## Sr2PbO4-type cadmium stannate
r2SCAN results
average volume per atom: 13 A^3/atom
expt.: volume 12.51 Å³/atom (diffraction)

## D03 triiron aluminide
r2SCAN results
largest local moment: 2.64 Bohr magnetons
magnetization: 1.79 T
spin polarization ratio at the Fermi energy (absolute value): 71 %
energy by which FM order is favored over the best competing order: 121 meV per magnetic atom
expt.: ordered moment 2.14 μB (for Fe, Fe I site), saturation magnetisation 1.1 T (293 K)

## α-TiAu
the RPA on formation and cohesion (on r2SCAN's orbitals) results
remark: from hcp Ti
formation energy E_f at the RPA level: -0.44 eV/atom

## SrSeO4 (strontium selenate) (space group #88)
diffusion Monte Carlo on cohesion (with LDA's fixed nodes, against r2SCAN) results
DMC correction to the cohesive energy: -0.04 eV/atom

## AgAlO2 (space group P63/mmc)
r2SCAN results
average volume per atom: 11 A^3/atom
expt.: volume 11.09 Å³/atom (diffraction)

## RbBaI3 (space group #148)
HSE06 results
calculated bandgap energy: 5.1 eV

## (100) MnCo4Ge6 surface (space group #121)
r2SCAN results
remark: perhaps lowered by a distortion
E_surf: 1.3 J m⁻²

## CuIn2PS2 (space group #119)
r2SCAN results
shear modulus of elasticity: 29 GPa
E: 76 GPa

## La12Co6Cu (space group #204)
r2SCAN results
remark: the magnetic order is undecided
largest local moment: 0.94 Bohr magnetons
magnetization: 0.02 T
spin polarization ratio at the Fermi energy (absolute value): 3 %
energy by which FM order is favored over the best competing order: -18 meV per magnetic atom

## KYTe2 (space group #166)
HSE06 results
calculated bandgap energy: 2.0 eV

## Ag2HgSiTe3Se (space group #8)
the RPA on the bulk modulus (on r2SCAN's orbitals) results
B_0 (RPA): 36.2 GPa

## Ba3SrI8 (space group #6)
r2SCAN results
formation energy from the elements: -2.0 eV/atom

## Dy2Mo2O7 (space group #227), u: 3.1, j: 0.32, bands: r2scan, kelvin: 600
r2SCAN+DMFT on the frontier bands at 600 K with U = 3.1 eV and J = 0.32 eV, paramagnetic results
remark: 4f moments left out
persistent local magnetic moment along one axis in the paramagnetic state (frontier-band DMFT): 2 Bohr magnetons

## SrZn(CO3)2 (space group R-3)
r2SCAN+rVV10 results
average volume per atom: 11 A^3/atom

## ZrTi2Bi (space group #63)
r2SCAN results
calculated bandgap energy: 0.0 eV

## Ba2MgP2 (space group #36)
r2SCAN+rVV10 results
formation energy from the elements: -1.2 eV/atom

## Ca2VO3 (space group Immm), double counting: following, bands: r2scan, kelvin: 600
r2SCAN+DMFT at 600 K results
DMFT fractional weight of one magnetic ion species in the states at the poorer gap edge: 0.00 %

## beta-ditantalum nitride
r2SCAN results
average volume per atom: 13 A^3/atom

## RbSrCl3 (space group #221)
r2SCAN results
incompressibility: 23 GPa

## Nb4Co4Si7 (space group #139)
r2SCAN results
formation energy from the elements: -0.6 eV/atom

## Th3P4-type Nd3S4
r2SCAN results
average volume per atom: 23 A^3/atom
expt.: volume 22.13 Å³/atom (diffraction)

## Hg2Zn2TeS3 (space group C2)
r2SCAN+rVV10 results
magnetization M: 0.0 μB/atom

## MnNiSi2 (space group #11)
r2SCAN results
formation energy from the elements: -0.3 eV/atom

## K2NaAlO3 (space group #12)
the RPA on the volume (on PBEsol's orbitals) results
volume in the random-phase approximation: 15.69 A^3/atom